Calculated properties

DFT (r2SCAN) predicts that tetragonal Zn6Pd6Rh2Te [P4mm] has a volume of 15 Å³ per atom.
DFT (r2SCAN) gives tetragonal Ga2Os3Hf2 [I4/mmm] a volume of 16 Å³ per atom.
DFT (r2SCAN) gives Al2Te3 [Cmc21] a volume of 33 Å³ per atom.
DFT (r2SCAN) gives trigonal In2Hg3Ag6 [P-3] a volume of 20 Å³ per atom.
DFT (r2SCAN) gives rhombohedral Au2Ta2TiC2 [R-3m] a volume of 14 Å³ per atom.
In experiments on WO3 (P21/c), the volume is 13.24 Å³/atom (diffraction). DFT (r2SCAN) predicts that tetragonal tungstic oxide [I-42d] has a volume of 17 Å³ per atom.
r2SCANh predicts that TlAg16Ga7B8O32 [I-4] has a volume of 11 Å³ per atom.
DFT (r2SCAN) predicts that tetragonal OsFeSc4CsTe2 [P4/mmm] has a volume of 27 Å³ per atom.
DFT (r2SCAN) predicts that monoclinic Ti3CaO7 [P2_1/m] has a volume of 12 Å³ per atom.
DFT (r2SCAN) predicts that Mg2Ru [P-62m] has a volume of 16 Å³ per atom.
HSEsol predicts that monoclinic TaSn7Zn8Cu16PTe7Se24 [Cm] has a volume of 24 Å³ per atom.
r2SCAN+rVV10 gives cubic Cd16S15 [I-43m] a volume of 24 Å³ per atom.
DFT (r2SCAN) gives tetragonal TaZrSi2PS [P4/nmm] a volume of 16 Å³ per atom.
DFT (r2SCAN) gives cubic Nb4Al3MgSr8O24 [Pm-3m] a volume of 12 Å³ per atom.
Experimentally, MnTa2O6 (Pbcn) has a volume of 11.71 Å³/atom (diffraction). r2SCAN+U predicts that manganotapiolite (manganese tantalate) has a volume of 12 Å³ per atom.
r2SCAN+rVV10 gives MgCdAsCl [I212121] a volume of 28 Å³ per atom.
DFT (r2SCAN) gives triclinic Al2Mg15LiTe18 [P-1] a volume of 34 Å³ per atom.
DFT (r2SCAN) predicts that Sc24Mg8B32F3 [P3m1] has a volume of 13 Å³ per atom.
DFT (r2SCAN) gives orthorhombic Ti3Ba2O8 [Cmmm] a volume of 12 Å³ per atom.
r2SCAN+rVV10 gives orthorhombic Ba3O2Te [Cmcm] a volume of 30 Å³ per atom.
DFT (r2SCAN) predicts that monoclinic Nb5CrSe8 [Pm] has a volume of 22 Å³ per atom.
DFT (r2SCAN) predicts that orthorhombic Al4Au4Co [Cmmm] has a volume of 16 Å³ per atom.
DFT (r2SCAN) predicts that HgTeO3 [P-1] has a volume of 16 Å³ per atom.
DFT (r2SCAN) gives hexagonal Ti4C2S3 [P6_3/mmc] a volume of 14 Å³ per atom.
r2SCAN+rVV10 gives tetragonal AlMg2CuTe4 [I-42m] a volume of 30 Å³ per atom.
hybrid DFT (HSE06) predicts that cubic TiMg6O8 [Fm-3m] has a volume of 10 Å³ per atom.
DFT (r2SCAN) predicts that orthorhombic NiYB4 [Pbam] has a volume of 10 Å³ per atom.
DFT (r2SCAN) gives monoclinic V6Hf2Co2TlNa5O24 [C2] a volume of 13 Å³ per atom.
DFT (r2SCAN) gives orthorhombic CoWB3 [Cmcm] a volume of 8 Å³ per atom.
r2SCAN+rVV10 gives monoclinic SrK2B3CN2 [C2] a volume of 25 Å³ per atom.
DFT (r2SCAN) predicts that K3Y3AgMg4GaSe3S9 [P3] has a volume of 25 Å³ per atom.
DFT (r2SCAN) predicts that Hf3Co4Be7Si [Fm-3m] has a volume of 11 Å³ per atom.